First-principles data

HSE06+D3 run on monoclinic C2N4O4S3 (#15) finished: lattice constant a = 14.39 Å, lattice constant b = 8.444 Å, lattice constant c = 8.608 Å, density = 1.953 g/cm³, mean distance to the nearest neighbour = 1.370 Å, β of the conventional cell = 128.6 °; vs measured: b = 8.436 Å (single crystal, 293 K, single-crystal X-ray diffraction, on the paper's own axes)
r²SCAN run on α-SrSiO3 (C2/c) finished: lattice constant a = 12.36 Å, lattice constant b = 7.158 Å, lattice constant c = 10.91 Å, density = 3.635 g/cm³, mean distance to the nearest neighbour = 1.784 Å, β of the conventional cell = 111.6 °; vs measured: a = 12.305, b = 7.129, c = 10.861 Å (single crystal, single-crystal diffraction, on the paper's own axes), density = 3.65 g/cm³ (monoclinic)
PBEsol run on cubic CoTi (#221) finished: lattice constant a = 2.936 Å, density = 7.010 g/cm³, mean distance to the nearest neighbour = 2.542 Å, shortest distance from Ti to its first shell of neighbours = 2.542 Å, longest distance from Ti to its first shell of neighbours = 2.542 Å; vs measured: a = 2.995 Å (CsCl type)
HSE06 run on Mg4CdZnS6 (P2/m), at 2 GPa finished: lattice constant a = 6.359 Å, lattice constant b = 3.667 Å, lattice constant c = 8.969 Å, density = 3.711 g/cm³, mean distance to the nearest neighbour = 2.573 Å, shortest distance from Mg to its first shell of neighbours = 2.554 Å
r²SCAN run on monoclinic AlTa5 (#12), at 6 GPa finished: lattice constant a = 10.24 Å, lattice constant b = 3.448 Å, lattice constant c = 6.119 Å, density = 14.97 g/cm³, mean distance to the nearest neighbour = 2.809 Å, shortest distance from Al to its first shell of neighbours = 2.805 Å
r2SCAN+rVV10 run on trigonal Pt2HfSe5Te (#156), -0.75% biaxial strain in the (0001) plane finished: lattice constant a = 3.730 Å, lattice constant c = 17.38 Å, density = 8.650 g/cm³, mean distance to the nearest neighbour = 2.581 Å, shortest distance from Hf to its first shell of neighbours = 2.642 Å, longest distance from Hf to its first shell of neighbours = 2.861 Å
HSE06 run on CaTiGeO5 (C2/c) finished: lattice constant a = 6.703 Å, lattice constant b = 8.876 Å, lattice constant c = 7.149 Å, density = 4.112 g/cm³, mean distance to the nearest neighbour = 1.849 Å, β of the conventional cell = 114.0 °
r²SCAN run on rhombohedral Al4GaP2As3 (#160) finished: lattice constant a = 3.953 Å, lattice constant c = 48.44 Å, density = 3.529 g/cm³, mean distance to the nearest neighbour = 2.406 Å